Computed values

intermetallic Fe₅Co₄Pt (P4/mmm, tetragonal) by WC → magnetic moment 2.15 μ_B/atom
Fe3Pt4Ni5 (Amm2), +4.5% biaxial strain in the (010) plane by EAM (force field) → E_strained − E_unstrained 40.55 meV per atom, average in-plane stress (tensile positive) 11.74 GPa
wurtzite GaN (P6₃mc, hexagonal), -1% uniaxial strain along [0001] by GW (G0W0 from PBE) → theoretical band gap 3.15 eV [measured: unstrained GaN (P63mc): band gap 3.4 eV (bulk)]
HfZr3Se8 (C2/m) by DFT-LDA → density of states within about 0.4 eV of the Fermi energy 0.339 states/eV per atom
MgZn₃O₄ (magnesium zinc oxide) (P3m1, trigonal), -0.5% biaxial strain in the (0001) plane by DFT (PBE) (remark: doubtful) → orientationally averaged electronic relative permittivity εr,∞ 4.421
InGaN2 (P3m1) by PET-MAD-S 1.6 (machine-learned potential) → volume per atom 13.4 Å^3/atom
rock salt HfN (Fm3̄m, cubic) by DFT (PBE) → formation enthalpy -1.73 eV per atom [measured: formation enthalpy -373.6 kJ/mol, or -1.936 eV/atom (298 K, Kubaschewski thermochemical tables)]
2H-SiC, -1% biaxial strain in the (0001) plane by DFT (PBE) → unit-cell edge length a 3.061 Å, c-axis length 5.084 Å, mass density 3.229 g cm⁻³, mean nearest-neighbour distance 1.879 Å, minimum distance from C to its nearest neighbors 1.879 Å, longest center-to-vertex distance in the C coordination polyhedron 1.904 Å [measured: unstrained SiC (2H (wurtzite), P63mc): a = 3.08, c = 5.05 Å; unstrained SiC (2H wurtzite, P63mc): density 3.2 g/cm³ (single crystal, X-ray density, X-ray diffraction)]
AuCuMn₂As₂ (gold copper manganese arsenide) (P4̄m2, tetragonal) by PET-OMat-S (machine-learned potential) (remark: without LO-TO splitting) → highest phonon wavenumber at q = 0 (without LO–TO splitting) 208 cm⁻¹
MoSSe (Cm, monoclinic), at 0.5 GPa by GFN1-xTB (tight binding) (remark: doubtful: it relaxed to a cell whose proportions differ from the given one's by over 8%) → volume per atom 18.8 Å^3/atom
intermetallic NbWIr₆ (P6̄m2, hexagonal), +2% uniaxial strain along [0001], other dimensions held by rSCAN → density of states within about 0.2 eV of the Fermi energy 0.462 states/eV per atom
HfZrS₄ (hafnium zirconium sulfide), freestanding sheet, +0.8% uniaxial strain along a shortest lattice vector by HSE06@PBE → theoretical band gap 2.04 eV